Computed values

r²SCAN predicts that indium gallium aluminum arsenide (InGa2Al3As6) [Pmm2] has a V/N of 23.7 Å³/atom.
HSE06 predicts that Cs4AuHCl2 [P2/m] has a V/N of 43.7 Å³/atom.
r2SCAN+D3(BJ) gives HfSnPtSe6 [R3] (-1.2% biaxial strain in the (0001) plane) a V/N of 24.5 Å³/atom.
HSE06 predicts that copper yttrium nitride (CuY3N) [Pm-3m] has a V/N of 21.4 Å³/atom.
Experimentally, ZrC (Fm-3m) has a volume of 12.98 Å³/atom (298 K, diffraction). r²SCAN gives zirconium carbide (ZrC) [P6/mmm] a V/N of 13.7 Å³/atom.
Experiment gives ZnAu3 (Cmce) a volume of 16.26 Å³/atom (diffraction). HSE06 predicts that intermetallic ZnAu3 [Pm-3m] has a V/N of 16.8 Å³/atom.
r²SCAN predicts that RbAlPH [P63mc] (-3% biaxial strain in the (0001) plane) has a V/N of 20.9 Å³/atom.
MACE-MPA-0 (machine-learned potential) predicts that Ag2TiSe3 [Imm2] has a V/N of 27.3 Å³/atom.
LDA gives cadmium mercury selenide (Cd3Hg2Se5) [I-4m2] (+1% [100] uniaxial strain) a V/N of 27.9 Å³/atom.
PBEsol predicts that lithium copper oxide (Li5CuO4) [C2/m] has a V/N of 9.4 Å³/atom.
HSE06 predicts that tantalum niobium molybdenum phosphide (TaNbMo2P4) [Amm2] has a V/N of 14.8 Å³/atom.
LDA gives chromium aluminum gallium sulfide (Cr2AlGaS6) [Cm] a V/N of 18.1 Å³/atom.
HSE06 gives intermetallic Sr4PtAu [P4/mmm] a V/N of 36.1 Å³/atom.
PBEsol+D3(BJ) gives magnesium cadmium mercury telluride (MgCdHg2Te4) [Pm] a V/N of 32.5 Å³/atom.
HSE06 predicts that intermetallic TiCo3Zn2 [P4/mmm] has a V/N of 11.9 Å³/atom.
r2SCAN+D3(BJ)-ATM predicts that barium hafnium titanium oxide (Ba3HfTi2O9) [P-3m1] has a V/N of 13.2 Å³/atom.